| crystal | symmetry | case | theory | remark | computed band gap [eV] | measured |
|---|---|---|---|---|---|---|
| CsTmZnTe₃ | No. 63 | - | rev-vdW-DF2 | 4f levels left out | 1.3 | - |
| Cs2NaBiCl6 | Fm-3m | on the r2SCAN+rVV10 structure | HSE06 with spin-orbit coupling | - | 3.7 | optical gap = 3.42 eV (UV-vis absorption) |
| spinel ZnFe₂O₄ | No. 227 | using the r2SCAN+U-optimized structure | G0W0 from r2SCAN | - | 2.4 | optical gap = 1.92 eV |
| Bi₄O₃(BO₃)₂ | No. 14 | - | r2SCANh | - | 4.0 | band gap = 3.02 eV |
| Na2Ti3O7 | P21/m | - | optB86b-vdW | - | 3.1 | optical gap = 3.7 eV (pristine, undoped, UV-vis diffuse reflectance) |
| Rb₅Li₆B₁₁O₂₂ | No. 5 | geometry optimized with r2SCAN | LC-ωPBE | - | 11.7 | - |
| KB₆ | No. 221 | - | revPBE+D3 | - | 0.0 | - |
| O3-LiVO₂ | - | - | r2SCAN+D4 | - | 0.5 | - |
| Ba₃ThSe₇ | No. 44 | - | r2SCAN+rVV10, corrected for spin-orbit coupling | - | 1.1 | - |
| NdFeO3 | Pnma | - | PBE | 4f levels left out | 0.6 | optical gap = 2.06 eV (orthorhombic) |
| 1T-VCl₂ | - | - | r2SCAN0 | - | 5.9 | - |
| monazite-type PbCrO₄ | - | - | PBE0 | - | 3.8 | band gap = 2.3 eV |
| TiOBr | No. 59 | using the Hubbard-U-corrected r2SCAN-rVV10 structure | G0W0 from r2SCAN | - | 1.6 | band gap = 2.0 eV (single crystal, transmittance edge) |
| LaCuOSe | P4/nmm | on the r2SCAN structure | HISS | - | 3.2 | band gap = 2.8 eV (powder, diffuse reflectance absorption edge) |
| Sr₅Nb₄O₁₅ | No. 165 | - | HSE06+D3 | - | 4.5 | band gap = 4.04 eV (powder, diffuse reflectance onset) |
| zircon-type LuVO4 | I41/amd | - | r2SCAN0 | - | 5.7 | band gap = 3.76 eV (optical absorption) |
| rutile MgF2 | P42/mnm | on the r2SCAN structure | LC-ωPBE | - | 15.3 | band gap = 12.4 eV (reflectance) |
| farringtonite (Mg₃(PO₄)₂) | - | - | r2SCAN0 | - | 8.3 | - |
| spinel Sn₃N₄ | No. 227 | geometry optimized with r2SCAN | HLE17 | - | 0.5 | band gap = 1.6 eV (γ, spinel, direct, approximate) |
| Pb₅S₂I₆ | No. 12 | at the r2SCAN+rVV10 geometry | QSGW | - | 3.3 | optical gap = 2.0 eV (approximate value, reflection spectra) |
| NaB₁₅ | No. 74 | - | HSE06+D3 | - | 0.5 | - |
| rock-salt SrSe | - | at the r2SCAN+rVV10 geometry | HSE06 | - | 3.1 | band gap = 3.81 eV (NaCl type, single crystal, 2 K, indirect, X conduction band to Γ valence band) |
| BaCuSF | No. 129 | - | rev-vdW-DF2 | - | 1.6 | band gap = 3.2 eV (P4/nmm, 298 K, bulk, undoped) |
| magnetite (Fe3O4) | Fd-3m | - | r2SCANh | - | 0.1 | - |